DFT results

| Formula | Symmetry | Case | Method | Remark | Result | experiment |
|---|---|---|---|---|---|---|
| Au₂GaLa₂ | P4/mbm, tetragonal | - | TASK | - | density of states within about 0.2 eV of the Fermi energy 0.632 states/eV per atom | - |
| molybdenum monoboride (MoB) | I4₁/amd, tetragonal | - | HSE06 | - | density of states within about 0.2 eV of the Fermi energy 0.271 states/eV per atom | - |
| AlCaCu | - | slab model of the (100) surface, thickness ≈ 14 Å, indices referred to the ordered cell, Ag substituted for the outermost Cu | GGA-PBEsol | - | density of states within about 0.2 eV of the Fermi energy 0.480 states/eV per atom | - |
| Sr2Bi3 | Pnna | (001) surface, 9.9 Å film | r2SCAN+rVV10 | - | density of states within about 0.2 eV of the Fermi energy 0.440 states/eV per atom | - |
| AsDyORu | P4/nmm, tetragonal | - | HSE06 | - | density of states within about 0.2 eV of the Fermi energy 0.176 states/eV per atom; near-EF spin polarization 1.00 %; largest atomic spin magnetic moment 4.931 Bohr magnetons | AsDyORu (Pmmn): ordered moment 7.6 μB (for Dy, give or take 0.1, at 1.5 K, by neutron diffraction, on a polycrystal) |
| Br₅ClLa₄ (010) | C2/m, monoclinic | slab thickness = 6.0 Å | GGA-PBEsol | - | density of states within about 0.2 eV of the Fermi energy 0.760 states/eV per atom | - |
| Fe₂Ni (001) | Cmcm, orthorhombic | slab thickness = 5.1 Å | GGA-PBEsol | - | density of states within about 0.2 eV of the Fermi energy 1.114 states/eV per atom; near-EF spin polarization -67.82 %; largest atomic spin magnetic moment 2.891 Bohr magnetons | - |
| Ca3NiIn3Ge2 | P-62m | (10-10) surface, 6.3 Å film | r²SCAN | - | density of states within about 0.2 eV of the Fermi energy 0.849 states/eV per atom | - |
| In₂Ir₂La (100) | I4/mmm, tetragonal | slab thickness = 6.4 Å | GGA-PBEsol | - | density of states within about 0.2 eV of the Fermi energy 0.810 states/eV per atom | - |
| PPdRu (110) | F4̄3m, cubic | slab thickness = 9.8 Å | HSE06 | - | density of states within about 0.2 eV of the Fermi energy 0.315 states/eV per atom | - |
| MoNbW₂ | - | slab model of the (010) surface, film thickness ~9 Å, plane indexed on the ordered lattice | MGGAC | - | density of states within about 0.2 eV of the Fermi energy 0.642 states/eV per atom | - |
| As₃BiPd₄ (010) | Imm2, orthorhombic | slab thickness = 12.0 Å | r²SCAN | - | density of states within about 0.2 eV of the Fermi energy 0.511 states/eV per atom | - |
| BiRuSc₂ | P4/mmm, tetragonal | - | OFR2 | doubtful | density of states within about 0.2 eV of the Fermi energy 0.266 states/eV per atom; average Fermi velocity 7.174 10⁵ m/s | - |
| Al₂Cu₅Ga (100) | I4/mmm, tetragonal | slab thickness = 10.5 Å | r2SCAN+SOC | - | density of states within about 0.2 eV of the Fermi energy 0.280 states/eV per atom | - |
| NScTi (100) | Pnma, orthorhombic | slab thickness = 8.0 Å | GGA-PBEsol | doubtful: the cells may differ in a second way, such as a distortion that only some of them made, so their differences needn't come from the stated change | density of states within about 0.2 eV of the Fermi energy 0.953 states/eV per atom | - |
| BaBi5 | Immm | - | GGA-PBEsol | doubtful: it relaxed to a cell whose proportions differ from the given one's by over 8% | density of states within about 0.2 eV of the Fermi energy 0.628 states/eV per atom; Voigt–Reuss–Hill shear modulus 13.35 GPa; E_Hill 35.93 GPa; Poisson's ratio νH in the Hill approximation 0.346; polycrystalline longitudinal sound velocity 2.398 km/s; transverse acoustic velocity vT in polycrystalline form 1.165 km/s | - |
| AgIn₄ (001) | I4/m, tetragonal | slab thickness = 7.3 Å | HSE06 | doubtful: the cell's symmetry or starting geometry may have kept it from a lower structure | density of states within about 0.2 eV of the Fermi energy 0.414 states/eV per atom | - |
| Pd3CuZn | Cmcm | (001) surface, 8.1 Å film | rVV10 | - | density of states within about 0.2 eV of the Fermi energy 0.491 states/eV per atom | - |
| Al₂Ba₃GeSi | - | slab model of the (100) surface, thickness ≈ 11 Å, indices referred to the ordered cell, Cd substituted for the outermost Al | HSE06 | - | density of states within about 0.2 eV of the Fermi energy 0.489 states/eV per atom | - |
| Al₂CuNiRu (110) | I4mm, tetragonal | slab thickness = 4.2 Å | GGA-PBEsol | - | density of states within about 0.2 eV of the Fermi energy 1.031 states/eV per atom | - |
| AlBaPdSi₂ (100) | I4̄m2, tetragonal | slab thickness = 4.3 Å | HSE06 | - | density of states within about 0.2 eV of the Fermi energy 0.192 states/eV per atom | - |
| Ni₉W₄ (101̄1) | R3̄m, rhombohedral | slab thickness = 11.8 Å | GAM | - | density of states within about 0.2 eV of the Fermi energy 1.173 states/eV per atom | - |
| CHfNZr (112̄0) | P3m1, trigonal | slab thickness = 8.0 Å | BEEF-vdW | - | density of states within about 0.2 eV of the Fermi energy 0.373 states/eV per atom | - |
| Ca₂Rh₂Sb (100) | C2/c, monoclinic | slab thickness = 14.4 Å | HSE06 | - | density of states within about 0.2 eV of the Fermi energy 0.270 states/eV per atom | - |